Computed values

crystal	symmetry	functional	bulk modulus [GPa]	expt.
magnesium antimonate	P-31m	r2SCAN meta-GGA	129	-
RhTiAs	Pnma	DFT (PBEsol)	200	-
As4O5Cl2	P2_1/c	r2SCAN+rVV10	11	-
ZrBa6O8	Fm-3m	r2SCAN+rVV10	83	-
Sn2Hg2Sr	C2/m	r2SCAN+rVV10	47	-
Zn3Ir2La3	Cmcm	r2SCAN+rVV10	80	-
Hf4LuN5	I4/m	r2SCAN meta-GGA	265	-
Al8Mn4La	I4/mmm	r2SCAN meta-GGA	88	-
MnP-type chromium monophosphide	-	DFT-LDA	232	-
monoclinic hafnium dioxide	P2_1/c	r2SCAN meta-GGA	206	bulk modulus 195 GPa (X-ray diffraction under pressure)
Cr2Nb2C3	C2/m	DFT (PBEsol)	256	-
Ga8CoLu2	P4/mmm	r2SCAN meta-GGA	90	-
Co2Fe15Nd2	R-3m	r2SCAN meta-GGA	131	-
In3MgSc4	I4/mmm	r2SCAN meta-GGA	68	-
HfTe	P4/nmm	r2SCAN meta-GGA	43	-
NbCuO3	C2/m	r2SCAN meta-GGA	52	-
Pt2YSi	Pnma	r2SCAN meta-GGA	157	-
Ti5C3As2	R-3m	r2SCAN meta-GGA	194	-
In2GeS	I-42d	r2SCAN meta-GGA	52	-
Bi2Ca3Ge3O12	Ia-3d	r2SCAN meta-GGA	110	-
MnCd4Te5	I-4	r2SCAN meta-GGA	40	-
strontium orthogermanate	P2_1/c	r2SCAN+rVV10	91	-
Zn2TeO5	P2_1	r2SCAN meta-GGA	112	-
Ti2As3Se	P4mm	r2SCAN meta-GGA	114	-